Crystal, Symmetry, System, observed, Functional, Remark, Result
Mg7ZnO8, P2/m, -, -, PBE+D3(BJ), -, hole mass (harmonic mean over directions) 2.507 m_e
TiSnS4, P3m1, at 0.5 GPa, -, PBE+rVV10L, -, hole mass (harmonic mean over directions) 0.698 m_e
Mn₃AsC, Pm-3m, -, -, PBE, not the ground state, volume 11 Å³/atom
Co₅Ge₂Si₃, P4/mmm, -, -, r2SCAN, -, density of states within about 0.2 eV of the Fermi level 0.314 states/eV per atom; spin polarisation near the Fermi level -12.75 %; largest spin moment on one atom 0.894 μB
Pb₂Sb₂O₅, P-3m1, -, -, LDA, doubtful: it includes the strain energy of another functional's geometry, formation energy -1.1 eV/atom
Ta₅TiC₆, Cmmm, uniaxial strain ε = -1.5% along [100], -, PBEsol, "doubtful: the k-mesh, or the interpolation on it, may be too coarse", lattice constant b 13.27 Å; shortest distance from Ta to its first shell of neighbours 2.178 Å; longest distance from Ta to its first shell of neighbours 2.255 Å
AsSI, Pnma, -, -, r²SCAN+D3(BJ), -, lattice constant a 8.508 Å; lattice constant b 3.859 Å; lattice constant c 10.03 Å; density 4.717 g/cm³; mean distance to the nearest neighbour 2.484 Å; shortest distance from As to its first shell of neighbours 2.263 Å
AgAlTe₂, I-42d, +2.25% equibiaxial strain in (001), -, PBE+D3(BJ), -, electron effective mass 0.12 m_e
HfNF, F-43m, -, -, PET-MAD-S 1.6 (machine-learned potential), without LO-TO splitting, highest zone-center phonon 560 cm-1
Hf₂Ti₃N₅, C2/m, uniaxial strain ε = +2.25% along [001], -, r2SCAN, -, volume 11 Å³/atom
SnSe, -, "freestanding sheet, at the lattice parameters of GeSe", -, PBEsol, -, electron affinity 3.2 eV
Sb₂Te₃, -, "freestanding sheet, biaxially strained in plane by -3%", -, LDA, -, calculated smallest direct gap 1.011 eV
CsKH₂F₄, I422, +1.6% equibiaxial strain in (001), -, PBEsol, -, "energy relative to the unstrained cell 0.660 meV/atom; mean in-plane stress, positive in tension 0.752 GPa"
In₄PSb₃, P3m1, -0.8% equibiaxial strain in (0001), -, PET-OMAD-S (machine-learned potential), -, "energy relative to the unstrained cell 1.189 meV/atom; mean in-plane stress, positive in tension -0.743 GPa"
NbNiGe₂Si₂, C2, P = 20 GPa, -, r2SCAN, -, density of states within about 0.2 eV of the Fermi level 0.589 states/eV per atom
Fe₂AsBr, P-6m2, ferromagnetically ordered, -, LDA, -, density of states within about 0.4 eV of the Fermi level 1.051 states/eV per atom; spin polarisation near the Fermi level -53.17 %; largest spin moment on one atom 1.738 μB
SrCaHf₂O₆, I-42m, -, -, MACE-MPA-0 (machine-learned potential), -, lowest optical phonon at the zone centre (negative if imaginary) -127.3 cm⁻¹
Zr2AsO, R-3m, at 7.5 GPa, -, PBEsol, "doubtful: the average over energy may be far from the value at the Fermi level itself, and can even change the other way", density of states within about 0.2 eV of the Fermi level 0.536 states/eV per atom
RhPtAl₂, P4/mmm, -0.75% equibiaxial strain in (001), -, PBEsol, -, strain normal to the (001) plane 0.632 %
Zn₂GaSi, Fm-3m, P = 4 GPa, -, PBEsol, -, volume 15 Å³/atom
HfZrO₄, Pc, -, -, PET-OMat-S (machine-learned potential), -, volume 11 Å³/atom
CdAlGaS₄, I-4, -3% equibiaxial strain in (110), -, MACE-MPA-0 (machine-learned potential), -, "energy relative to the unstrained cell 11.00 meV/atom; mean in-plane stress, positive in tension -2.553 GPa"
ScSnSe₂I, I-4m2, -, -, PBE, -, elastic constant C13 25.43 GPa; elastic constant C33 68.85 GPa; elastic constant C44 7.60 GPa; Poisson's ratio (Hill average) 0.359; longitudinal speed of sound in a polycrystal 3.464 km/s; transverse speed of sound in a polycrystal 1.626 km/s
zinc-blende CdS, -, uniaxial strain ε = -0.75% along [111], -, revPBE+D3, -, "energy relative to the unstrained cell 0.272 meV/atom; uniaxial stress, positive in tension -0.475 GPa"
PtPdNi₂, I-4m2, -, -, PBEsol, -, magnetic moment 0.5 μB/atom
Hg2Mn2SeTe3, P3m1, -, -, PBE, -, volume 29 Å³/atom
GaAlPSb, R3m, +3% biaxial strain in the (10-10) plane, -, PBEsol, -, lattice constant a 4.062 Å; lattice constant c 20.74 Å; density 4.098 g/cm³; mean distance to the nearest neighbour 2.463 Å; shortest distance from P to its first shell of neighbours 2.407 Å; longest distance from P to its first shell of neighbours 2.497 Å
MoSiAs, P4/nmm, -, -, AM05, -, formation energy -0.3 eV/atom
Lu2CdSe4, Fd-3m, +1% biaxial strain in the (110) plane, -, PBE, -, volume 29 Å³/atom
In₂AlP₂Sb, I-4m2, -0.75% equibiaxial strain in (001), -, LDA, -, volume 26 Å³/atom
FeNiSSe, Pmm2, -1% equibiaxial strain in (001), -, rev-vdW-DF2, -, longest distance from Fe to its first shell of neighbours 2.577 Å; strain normal to the (001) plane 1.007 %
YAlO₃, R-3c, -2% equibiaxial strain in (0001), unstrained YAlO3 (P63/mmc): volume 12.34 Å³/atom (diffraction), PBE, -, volume 10 Å³/atom